DFT results

According to PBEsol, Ni2InSb in Fm-3m (at 2 GPa) has an a-axis lattice constant of 6.270 angstrom, a density of 9.538 g/cc, a mean distance to the closest neighbouring atom of 2.715 angstrom, a shortest In nearest-neighbour distance of 2.715 angstrom, a distance from indium to the furthest atom in its first coordination sphere of 2.715 angstrom and a volumetric strain of -1.540 %.

At the PET-MAD-S 1.6 (machine-learned potential) level, In2GaAs3 in P3m1 shows a bulk elastic modulus of 57 GPa.

According to PBE+D3(BJ), SnMgO2 in P4mm has a V/N of 17 Å³/atom.

At the vdW-DF-cx level, Nb2Mo2Se5S in Pm shows a N(E) within ~0.2 eV of EF of 0.429 states/eV per atom.

According to PBE, Ag2I3 in R-3c (at 2 GPa) has an a-axis lattice constant of 7.347 angstrom, a unit-cell parameter c of 19.91 angstrom, a density of 6.383 g/cc, a mean distance to the closest neighbouring atom of 2.931 angstrom, a shortest Ag nearest-neighbour distance of 2.931 angstrom and a distance from silver to the furthest atom in its first coordination sphere of 2.968 angstrom.

In experiments on InP (F-43m), the microindentation hardness is 4.1 GPa and the longitudinal speed of sound is 5.13 km/s. In experiments on InP (zincblende, F-43m), the Poisson's ratio is 0.369 (single crystal, 300 K, stress and transverse strain within {111} plane, from measured elastic constants, ultrasonic wave velocities). According to PBE, wurtzite InP in P63mc has a C13 of 30.77 GPa, a C33 of 119.2 GPa, a C44 of 25.80 GPa, a Hill-averaged Poisson ratio of 0.279, an empirically estimated Vickers hardness of 4.654 GPa and a polycrystalline longitudinal sound velocity of 4.686 km/s.

At the PBE level, ZrHfCN in R3m (on the lattice of ZrTaCN) shows a mean distance to the closest neighbouring atom of 2.262 angstrom and a mean distance d_avg of the 6 nearest atoms from the Hf site of 2.259 angstrom.

At the PBE+D3(BJ) level, PbSiS4 in I-4 shows a hole conductivity effective mass (directional harmonic mean) of 0.637 m₀.

According to PBE, WSe3 in Pm-3m has a lowest Γ-point phonon frequency excluding acoustic modes (imaginary reported as negative) of -50.98 cm-1.

At the WC level, Fe2PtCo in Pmmm shows a N(E) within ~0.2 eV of EF of 1.103 states/eV per atom, an average Fermi velocity of 2.909 10⁵ m/s, a spin polarisation in the vicinity of the Fermi level of -44.78 % and a largest single-site spin moment (m_max) of 2.615 μB.

At the PBE+D3(BJ) level, BiSbTe2 in P3m1 shows an a-axis lattice constant of 4.358 angstrom, a unit-cell parameter c of 23.63 angstrom, a density of 7.510 g/cc and a mean distance to the closest neighbouring atom of 3.059 angstrom.

Experimentally, TiCu (amorphous) has a Poisson's ratio of 0.36 (293 K). Experimentally, TiCu (amorphous) has a Young's modulus of 98.1 GPa. At the PBEsol level, CsCl-type TiCu shows an E_VRH of 57.92 GPa and a Hill-averaged Poisson ratio of 0.439.

According to r2SCAN, IrCo2NiAl4 in Pmmm (-2.25% biaxial strain in the (001) plane, other dimensions held) has a net magnetization of 0.1 μB per atom.

According to PBE, AlNbO4 in P21/c (remark: doubtful) has an electron effective mass m* of 1.15 m₀.

According to PBE+D3(BJ), WMo3S8 in Imm2 (+2.4% biaxial strain in the (010) plane, other dimensions held) has an electron effective mass m* of 0.62 m₀.

According to SevenNet-l3i5 (machine-learned potential), Zn5S3Se2 in R3m (+4.5% shear strain between [11-20] and [1-100]) has an energy difference ΔE with respect to the unstrained lattice of 3.436 meV per atom and a shearing stress (τ) of 1.131 GPa.

According to PBE+D3(BJ), 2H-WSSe in P63mc (-1% biaxial strain in the (0001) plane) has a V/N of 18 Å³/atom.

According to PBE+D3(BJ), In4P2AsSb in P-4m2 has a V/N of 29 Å³/atom.

According to EAM (force field), Fe4Co2PtNi in C2/m has a Hill shear modulus of 41.36 GPa, an E_VRH of 114.1 GPa, a Hill-averaged Poisson ratio of 0.379, a polycrystalline longitudinal sound velocity of 4.450 km/s, a transverse acoustic velocity vT in polycrystalline form of 1.964 km/s and a Debye temperature (elastic) of 292.3 K.

At the PBE level, Pt2Hg3Sn in R3m (on the lattice of Pt2In3Sn) shows a mean distance to the closest neighbouring atom of 2.772 angstrom and a mean distance d_avg of the 4 nearest atoms from the Hg site of 2.835 angstrom.

At the RPBE level, a 2D sheet of Bi3SbSe2Te4 (+0.75% biaxial strain in its plane) shows a calculated min. direct gap of 1.186 eV.

According to r2SCAN+rVV10, Co3Cu3Sn2 in R3m has a N(E) within ~0.2 eV of EF of 0.522 states/eV per atom, a spin polarisation in the vicinity of the Fermi level of -45.56 % and a largest single-site spin moment (m_max) of 1.900 μB.

At the PBEsol level, Sr2ZrHfO6 in I4/m shows a calculated min. direct gap of 3.915 eV.

At the PET-OMAD-S (machine-learned potential) level, CsKBrI in P4mm shows a Hill shear modulus of 5.78 GPa, an E_VRH of 14.58 GPa, a C11 of 19.23 GPa, a C12 of 12.66 GPa, a C13 of 2.88 GPa and a C33 of 18.45 GPa.

According to SevenNet-0 (machine-learned potential), Pb6SnTe7 in R-3 has a Hill shear modulus of 21.49 GPa, an E_VRH of 54.35 GPa, a C11 of 65.99 GPa, a C12 of 19.10 GPa, a C13 of 30.22 GPa and a C33 of 54.71 GPa.

Experimentally, HAlO2 (orthorhombic) has a density of 3.44 g/cm³. At the PBEsol level, pyrite-type HAlO2 shows a density of 3.683 g/cc, a mean distance to the closest neighbouring atom of 1.380 angstrom, an a-axis lattice constant of 4.765 angstrom and a mean distance d_avg of the 6 nearest atoms from the Al site of 1.954 angstrom.

At the r2SCAN level, HfZrO4 in Pmmn (-0.75% biaxial strain in the (001) plane) shows a calculated min. direct gap of 4.844 eV.

At the PBEsol level, Cu2CdSnO4 in P-3m1 shows an E_f of -0.8 eV atom⁻¹.

At the PBEsol level, C11b NbSi2 shows a lowest Γ-point phonon frequency excluding acoustic modes (imaginary reported as negative) of 269.0 cm-1.

According to LDA, SnCdSeTe in P4/mmm has a V/N of 26 Å³/atom.

Measurements on Mn2Sn (P63/mmc) find a volume of 15.23 Å³/atom (diffraction). At the PET-OMat-S (machine-learned potential) level, Ni2In-type Mn2Sn shows a V/N of 16 Å³/atom.

According to PBE, BaSrTi2O6 in Amm2 (+1.5% uniaxial strain along [001], other dimensions held) has an energy difference ΔE with respect to the unstrained lattice of 0.406 meV per atom and a uniaxial stress (tension positive) of 0.978 GPa.